* FeO (Fm-3m), +0.8% biaxial strain in the (111) plane: WC density of states within about 0.2 eV of the Fermi energy 0.642 states/eV per atom, mean carrier speed at the Fermi energy 3.058 10⁵ m/s, spin polarization near the Fermi level -91.19 %, maximum site-projected spin moment 3.574 Bohr magnetons; vs lab value: FeO (Fm-3m): ordered moment = 4.03 μB (for Fe, for the composition Fe₀.₉₉O, at 8 K, by neutron diffraction, on a powder)
* tetragonal YAlN₂ (P4/mmm, no. 123), P = 3 GPa: PET-OMAD-S (machine-learned potential) atomic volume 11.7 A^3/atom
* monoclinic Sc₄YAlN₆ (C2, no. 5): PBE atomic volume 11.6 A^3/atom
* orthorhombic MgZnO₂ (Pmc2₁, no. 26), uniaxial strain ε = +1% along [100]: PET-MAD-S 1.6 (machine-learned potential) lowest optical phonon frequency at Γ (imaginary shown as negative) 100.6 cm-1
* PbCrTe3, sheet: PW91 net magnetization 0.57 μ_B/atom
* Nb2Ge (P-3m1): PBEsol (remark: without LO-TO splitting) highest Γ-point phonon frequency 280 cm-1
* Sc3Al2N5 (Immm), -1% biaxial strain in the (001) plane: PBEsol calculated smallest direct gap 0.910 eV
* cubic YIn₃N₄ (Pm3̄m, no. 221): r²SCAN bulk modulus B0 175 GPa
* trigonal CdPbPCl (P3m1, no. 156): optB88-vdW (remark: doubtful: it includes the strain energy of another functional's geometry) ΔEf -0.24 eV/atom
* Mo2Se3Te (Imm2), +1.5% biaxial strain in the (010) plane: r2SCAN+rVV10 mh* (harmonic average over directions) 0.946 m0
* rock salt potassium chloride (Fm3̄m, no. 225): PBE+D3(BJ) mh* (harmonic average over directions) 1.646 m0
* Janus SnSSe (P3m1): LDA lowest optical phonon frequency at Γ (imaginary shown as negative) 149.8 cm-1
* orthorhombic TiWSn₄ (Fdd2, no. 43), +4.5% biaxial strain parallel to (001): PBEsol density of states within about 0.4 eV of the Fermi energy 0.622 states/eV per atom, total energy per atom referenced to zero strain 49.55 meV/atom, mean in-plane stress σ∥ (positive = tensile) 7.801 GPa
* tetragonal PrLuAgZn (P4mm, no. 99): SevenNet-l3i5 (machine-learned potential) ΔEf -0.32 eV/atom
* monoclinic La₂YLuO₆ (Pm, no. 6), +1.6% biaxial strain parallel to (100): PET-OMat-S (machine-learned potential) atomic volume 15.1 A^3/atom
* tetragonal Al₄P₂AsSb (P4̄2m, no. 111), uniaxial strain ε = -2.4% along [110]: MACE-MPA-0 (machine-learned potential) total energy per atom referenced to zero strain 4.397 meV/atom, uniaxial stress (+ tensile, − compressive) -2.513 GPa